Na5TlFeO4 (space group Cc, No. 9) by PBE+U → volume per atom 15 Å³ per atom
CdZn5S6 (space group R3, No. 146), +4.5% uniaxial strain along [11-20] by HSE06 → volume per atom 21 Å³ per atom
ordered Zn0.25Hg0.75Te0.25Se0.75 (space group Cm, No. 8) by GGA-PBEsol → volume per atom 29 Å³ per atom
PdGa (space group Pm-3m) by r²SCAN → volume per atom 15 Å³ per atom; vs measured: PdGa (P213): volume = 14.68 Å³/atom (295 K, diffraction)
wadsleyite (Mg2SiO4), at 20 GPa by GGA-PBEsol → volume per atom 9 Å³ per atom; vs measured: Mg2SiO4 (Imma) at ambient pressure: volume = 9.61 Å³/atom (diffraction)
NiAu2In2 (space group P-3m1, No. 164) by PET-OMat-S (machine-learned potential) → volume per atom 20 Å³ per atom
W2CrSe4Te2 (space group P3m1, No. 156), at 6 GPa by r²SCAN+rVV10 → volume per atom 20 Å³ per atom
Pu3Sn (space group P4mm, No. 99), +1.5% biaxial strain in the (100) plane by MACE-MPA-0 (machine-learned potential) → volume per atom 26 Å³ per atom